- RbGaH2 [Cmcm]: HSE calculated min. direct gap 1.65 eV
- KCuTe [P63/mmc]: HSE calculated min. direct gap 1.60 eV
- 2H-tungsten(IV) selenide: HSE calculated min. direct gap 1.93 eV [measured: smallest direct gap = 1.69 eV (as the energy of the A exciton, extrapolated to 0 K, by reflectance contrast spectroscopy, on a flake 20 nm thick)]
- SrPbBr4 [P-1]: HSE calculated min. direct gap 4.60 eV
- Rb2Mn3Se4 [Ibam]: HSE calculated min. direct gap 3.33 eV
- α-Ca(BH4)2 [Fddd]: HSE calculated min. direct gap 6.36 eV, density ρ 1.09 g/cm3, energy relative to competing phases -106 meV atom⁻¹ [measured: Ca(BH4)2 (phase not stated): density = 1.069 g/cm³]
- Mg2SeI2 [Ibam]: HSE calculated min. direct gap 3.07 eV
- Cs2KRuF6 [Fm-3m]: r²SCAN calculated min. direct gap 0.80 eV